Simulation summary

DFT (LDA) predicts that a two-dimensional crystal of 1T-Se2Sn (3 layers) has a theoretical lowest direct band-gap energy E_dir of 0.794 eV. Experiment gives bulk Se2Sn (P-3m1) a smallest direct gap of 1.62 eV (optical measurement).
HSE06@PBE predicts that Cd2IP3 (space group C2/c) has a theoretical lowest direct band-gap energy E_dir of 2.278 eV. Experimentally, Cd2IP3 (Cc) has a band gap of 1.83 eV.